Compound  Symmetry  System  Method  Remark  Volume [Å³/atom]  measured
HfZrGe2O8  No. 47  -1% biaxial strain in the (001) plane  PET-OMAD-S+D3(BJ) (machine-learned potential)  -  10.8  -
titanium bismuth oxide Ti8BiO7  No. 65  +1.2% biaxial strain in the (001) plane  PBE  -  12.8  -
cadmium zinc oxide CdZnO2  No. 156  at 5 GPa  LDA  -  13.0  -
Ba2InSbSe5  No. 36  +0.75% uniaxial strain along [001]  SevenNet-0+D3(BJ) (machine-learned potential)  -  29.9  unstrained Ba2InSbSe5 (Cmc21): volume 29.56 Å³/atom (153 K, diffraction)
hafnium zirconium titanium sulfide HfZrTi2S8  No. 25  -  PBEsol  -  21.1  -
Ge6SSe2Te3  No. 12  -  PBEsol  -  23.0  -
ScTaO4 (scandium tantalate)  No. 36  -0.8% biaxial strain in the (100) plane  PBE  -  12.9  -
LaBC  I4mm  -  optB88-vdW  -  18.9  -
V2OTeI2  No. 99  at 4 GPa  rev-vdW-DF2  -  20.9  -
manganese titanate-II  -  -0.75% biaxial strain in the (0001) plane  PBEsol  -  10.4  unstrained MnTiO3 (R-3): volume 10.89 Å³/atom (diffraction)
Cd4Sb2Se  No. 187  -  PET-OMAD-S (machine-learned potential)  -  33.1  -
HfSiO4 (hafnium silicate)  No. 216  -  PET-OMat-S (machine-learned potential)  -  23.3  HfSiO4 (I41/amd): volume 10.73 Å³/atom (diffraction)
intermetallic PdRuCo8  No. 10  -  MACE-MPA-0 (machine-learned potential)  -  11.8  -
PtNiGe2  Pmn21  +1% biaxial strain in the (001) plane  r2SCAN  -  15.1  -
LiFePO4  Pnma  -  PET-OMat-S (machine-learned potential)  not the ground state  10.8  volume 10.39 Å³/atom (293 K, diffraction)
ZrGe3O8  No. 47  -  SevenNet-0 (machine-learned potential)  -  10.7  -
MgSnO3  R32  -1.2% uniaxial strain along [11-20]  PET-OMat-S (machine-learned potential)  -  11.6  -
marcasite-type FeSe2  Pnnm  +2.4% uniaxial strain along [010]  PET-OMat-S (machine-learned potential)  -  16.9  unstrained FeSe2 (Pnnm): volume 16.58 Å³/atom (diffraction)
W2MoN3  Imm2  Imm2 order with 42% unlike pairs  r2SCAN  -  10.2  -
MgCdSSe  Pmm2  -2% biaxial strain in the (001) plane  PBEsol  -  25.0  -
Al8SeS7  No. 156  at 0.5 GPa  PET-OMat-S+D3(BJ) (machine-learned potential)  -  21.4  -
intermetallic AuAgIn3  No. 5  -  r2SCAN  -  22.9  -
NiMoP2  P63/mmc  +1.2% uniaxial strain along [0001]  PBEsol  -  13.2  -
molybdenum tungsten sulfide MoW3S8  No. 160  -0.75% biaxial strain in the (0001) plane  PBE+D3(BJ)  -  17.1  -